Computed values

According to HSE06@PBE, Ba2HfZrO6 (space group P4/mmm) (uniaxial strain ε = +4.5% along [100]) has a calculated band gap of 4.8 eV. According to GW (G0W0 from PBE), KNbO3 (space group P4mm) has a calculated band gap of 2.8 eV. At the HSE06+D4 level, MgZn7O8 (space group Pm) shows a calculated band gap of 2.7 eV. According to HSE06@PBE, NaBeSb (space group P6_3/mmc) (-1.6% (0001) biaxial strain) has a calculated band gap of 1.4 eV. According to r2SCAN meta-GGA, Sc3AlN4 (space group I4/mmm) (+1% biaxial strain parallel to (001), zero out-of-plane strain) has a calculated band gap of 0.8 eV. At the GLLB-SC level, Zn2SSe (space group P-4m2) (+0.5% biaxial strain in the (001) plane) shows a calculated band gap of 2.6 eV. At the DFT-LDA level, Bi2MnGeTe5 (space group P3m1) shows a calculated band gap of 0.4 eV. According to DFT (PBE), Sc3AlO6 (space group R3) (lattice fixed to that of Ga3AlO6) has a calculated band gap of 4.7 eV. According to LDA (VWN), rhombohedral molybdenum(IV) sulfide has a calculated band gap of 0.8 eV. At the DFT (PBEsol) level, Ca2LaRuO6 (space group R-3) (lattice fixed to that of Sr2LaRuO6) shows a calculated band gap of 0.4 eV. At the DFT (PBEsol) level, SnGe3Te4 (space group R3m) shows a calculated band gap of 0.0 eV. According to revPBE+D3(BJ), CsBiO3 (space group Pm-3m) (-2.4% uniaxial strain along [001], other dimensions held) has a calculated band gap of 0.0 eV. According to AM05, TiVSi4 (space group F222) (+2% biaxial strain parallel to (100), zero out-of-plane strain) has a calculated band gap of 0.0 eV. At the HSE06@PBE level, Sr2HfSnO6 (space group P4/mcc) shows a calculated band gap of 5.4 eV. According to RPBE, Y3Ru (space group Pnma) has a calculated band gap of 0.0 eV. At the DFT (PBE) level, GaInO3 (space group C2/m) (at 2 GPa) shows a calculated band gap of 1.1 eV. When GaInO3 (β-Ga2O3 type, C2/m) at ambient pressure is measured, the band gap is 3.3 eV (approximate). According to HSE06@PBE, a 2D slab of Ge2PtS3Se3 has a calculated band gap of 1.1 eV. At the DFT (PBE) level, SnO2 (space group C2/c) (remark: doubtful) shows a calculated band gap of 1.1 eV. In experiments on SnO2 (phase not stated), the band gap is 3.6 eV (bulk, approximate). According to r2SCAN meta-GGA, Ga3AlN4 (space group Pm) has a calculated band gap of 2.9 eV. In the lab, Ga3AlN4 (alloy, P63mc) shows a band gap of 3.95 eV (film, 106 nm, 300 K, spectroscopic ellipsometry). According to revTPSS, ScCu2 (space group I4/mmm) has a calculated band gap of 0.0 eV. According to r²SCAN+rVV10, Ag2Cu2SeTe (space group P4mm) has a calculated band gap of 0.0 eV. At the HSE06@PBE level, CaNbAsO6 (space group P312) (on the lattice of PbNbAsO6) shows a calculated band gap of 4.0 eV. At the AM05 level, monoclinic GaAlO3 shows a calculated band gap of 3.2 eV. Experimentally, GaAlO3 (alloy, R-3c) has a band gap of 6.45 eV (film, XPS energy-loss onset). At the DFT (PBE) level, ZrTiO4 (space group I-4m2) shows a calculated band gap of 2.2 eV. As measured, ZrTiO4 (alloy, Pbcn) has a band gap of 3.65 eV (diffuse reflectance at room temperature).